| Crystal | Symmetry | System | experimental value | Functional | Remark | Result |
|---|---|---|---|---|---|---|
| CuAg9 | P4/m | ε_biax = -3% in the (100) plane | - | GFN1-xTB (tight binding) | - | volume 18.2 Å³ per atom |
| C40 TaSi2 | P6_422 | under uniaxial strain of +1% in the [11-20] direction | - | mTASK | - | density of states within about 0.2 eV of the Fermi level 0.298 states/eV per atom |
| ordered In0.2Ga0.4Al0.4P | I-4m2 | ε_biax = -1.5% in the (001) plane | - | PBEsol | - | calculated band gap 1.25 eV |
| CS2 | P42/mnm | at 1.5 GPa | - | rVV10 | - | lowest optical phonon at the zone centre (negative if imaginary) 74.11 cm⁻¹ |
| SnCo2Cr | Fm-3m | - | - | r²SCAN | - | lowest optical phonon at the zone centre (negative if imaginary) 211.9 cm⁻¹ |
| ZnSiPAs | Cc | - | - | r²SCAN | without LO-TO splitting | highest zone-center phonon frequency 477 cm⁻¹ |
| Zn3Cd3S2Se4 | P3m1 | - | - | PBEsol | - | bulk modulus 61 GPa |
| B20 MnSi | - | - | volume 11.82 Å³/atom (diffraction) | PBEsol | - | volume 11.3 Å³ per atom |
| CrVO4 | Cmmm | - | CrVO4 (Cmcm): volume 11.38 Å³/atom (diffraction) | PBEsol | - | volume 9.5 Å³ per atom |
| Li2Pt2La4In7Mg | P1 | - | - | PBEsol | - | volume 23.3 Å³ per atom |
| ScNaTe2 | P6_3/mmc | - | - | LDA | - | elastic constant C33 65.60 GPa; elastic constant C44 11.52 GPa; Poisson's ratio (Hill average) 0.300; longitudinal speed of sound in a polycrystal 3.613 km/s; transverse speed of sound in a polycrystal 1.930 km/s; elastic Debye temperature 212.7 K |
| UCsF6 | R-3 | - | volume 19.58 Å³/atom (diffraction) | PBEsol+U | - | volume 19.6 Å³ per atom |
| PbCd5S3Se3 | P3m1 | fixed Cd5HgS3Se3 cell | - | PBEsol | - | mean electron effective mass 0.20 electron masses |
| SbP | C2/m | at a pressure of 0.5 GPa | - | PBEsol | - | volume 25.8 Å³ per atom |
| Ga2Co5Mn | I4/mmm | ε_biax = +2% in the (110) plane | - | PBEsol | - | lattice constant a 4.004 Å; lattice constant c 11.49 Å; density 8.823 g/cm³; mean distance to the nearest neighbour 2.449 Å; shortest distance from Ga to its first shell of neighbours 2.495 Å; longest distance from Ga to its first shell of neighbours 2.496 Å |
| Au5Ag4Sb | P3m1 | at 8 GPa | - | r²SCAN | - | calculated band gap 0.00 eV |
| NbW3Mo | Fmm2 | at 2 GPa | - | r²SCAN | - | density of states within about 0.2 eV of the Fermi level 0.412 states/eV per atom |
| Ti2Ru2CoCuAl2 | P-4m2 | P-4m2 order with 33% unlike pairs | - | MACE-MPA-0 (machine-learned potential) | - | energy relative to the P-4m2 order with 100% unlike pairs -20.62 meV/atom |
| BiSn3Pd4Ba2 | P-4m2 | - | - | r²SCAN | - | volume 25.1 Å³ per atom |
| ThCs2Br6 | Fm-3m | fixed Cs2ThI6 cell | - | HSE06 | doubtful | hole mass (harmonic mean over directions) 2.823 m_e |
| Pt4Co | I4/mmm | - | - | EAM (force field) | - | volume 14.2 Å³ per atom |
| ordered Hf0.5Ti0.5MoSi2 | Pmm2 | - | - | r2SCAN+rVV10 | - | density of states within about 0.2 eV of the Fermi level 0.422 states/eV per atom |
| W3Se2Te4 | P-6m2 | +2% biaxial strain in the (0001) plane | - | r2SCAN+rVV10 | - | volume 25.6 Å³ per atom |
| Al6RuRh5 | Cmmm | - | - | PBEsol | - | density of states within about 0.4 eV of the Fermi level 0.179 states/eV per atom; shear modulus (Hill average) 123.7 GPa; Young's modulus (Hill average) 311.5 GPa; Poisson's ratio (Hill average) 0.259; longitudinal speed of sound in a polycrystal 6.803 km/s; transverse speed of sound in a polycrystal 3.881 km/s |